Calculated properties

Compound, Space group, Theory, Remark, ω_max(Γ) [cm-1], observed
chalcopyrite cadmium silicon phosphide, -, r2SCAN+rVV10, without LO-TO splitting, 483, -
PbFCl-type bismuth oxide bromide, -, r²SCAN, without LO-TO splitting, 476, -
Ag3CsS4Ti, P-43m, r2SCAN+rVV10, without LO-TO splitting, 432, -
Hf2O6RaSr, Cmmm, r²SCAN, without LO-TO splitting, 820, -
calcium sulfate, I222, r²SCAN, without LO-TO splitting, 1191, CaSO4 (Cmcm): highest zone-centre phonon = 1160 cm⁻¹ (Raman)
potassium tetraperoxoniobate, I-42m, r²SCAN, without LO-TO splitting, 911, "highest zone-centre phonon = 840 cm⁻¹ (powder, room-temperature Raman)"
AlBa2NdO5, P2_1, r²SCAN, without LO-TO splitting, 752, -
BiSbSe2S, R3m, r2SCAN+rVV10, without LO-TO splitting, 225, -
AcBrTe, Pmmn, r2SCAN+D4, without LO-TO splitting, 137, -
Au3NaTe2, R-3m, r²SCAN, without LO-TO splitting, 207, -
strontium hexafluorosilicate, Fm-3m, r²SCAN, without LO-TO splitting, 714, -
NiAs-type barium oxide, P6_3/mmc, r²SCAN, without LO-TO splitting, 432, BaO (Fm-3m): highest zone-centre phonon = 146 cm⁻¹ (infrared TO mode)